Calculated properties

1. HfSeTe in P3m1: DFT (r2SCAN) volume 29.6 Å³/atom
2. CuNiO2 in P4/mmm: r2SCAN+U largest atomic moment 1.67 μB, magnetisation 0.00 T, size of the spin polarisation at Fermi level 0.0 %, lead of parallel spins over the best other order -72 meV per magnetic atom
3. NaV2O4 in C2/m: DFT (PBE) formation energy -2.22 eV/atom
4. spinel CrMn$_2$O$_4$ in Fd-3m: r2SCAN+rVV10 formation energy -2.04 eV/atom
5. B$_2$BaSe$_4$ in Cccm: DFT (PBE) magnetic moment 0.00 μB/atom
6. Ac$_2$NiO$_5$Zn in Ima2: r2SCAN+U density 8.45 g/cm³, energy above competing phases 12 meV/atom
7. SrB2O4 in C2: r2SCAN+rVV10 volume 12.0 Å³/atom [expt.: SrB2O4 (Pbcn): volume = 12.26 Å³/atom (293 K, diffraction)]
8. Be$_2$LiN$_3$Sr$_2$ in C2/c: r2SCAN+rVV10 magnetic moment 0.00 μB/atom
9. gallium antimonate (GaSbO$_4$) in Cmmm: DFT (r2SCAN) volume 10.8 Å³/atom
10. Ni$_4$Si$_3$Sn in Pm: DFT (r2SCAN) formation energy -0.33 eV/atom
11. Au$_2$Na in P6$_3$/mmc: DFT (r2SCAN) density 11.37 g/cm³, energy above competing phases 23 meV/atom, cohesive energy 3.00 eV/atom, states at Fermi level 0.24 per eV per atom
12. RbAuF4 in I4/mcm: hybrid DFT (HSE06) bulk modulus in HSE06 18 GPa, shear modulus in HSE06 8 GPa, Young's modulus in HSE06 21 GPa
13. L21 AlCo$_2$Nb: DFT (PBE) largest atomic moment 1.04 μB, magnetisation 0.44 T, size of the spin polarisation at Fermi level 100 %, lead of parallel spins over the best other order 72 meV per magnetic atom [expt.: ordered moment = 0.67 μB (for Co), saturation moment per atom = 0.338 μB (at 4.2 or 5 K)]
14. PtZr in P6$_3$/mmc: DFT (PBE) density 11.37 g/cm³, energy above competing phases 219 meV/atom, cohesive energy 6.75 eV/atom, states at Fermi level 0.80 per eV per atom
15. CrFO in Pmn2$_1$, element: Cr: r2SCAN+U (U by linear response) band gap by r2SCAN with its own U alone 4.00 eV
16. C$_2$EuMgO$_6$ in R-3c: DFT (r2SCAN) (remark: the magnetic order is undecided) magnetic moment 0.70 μB/atom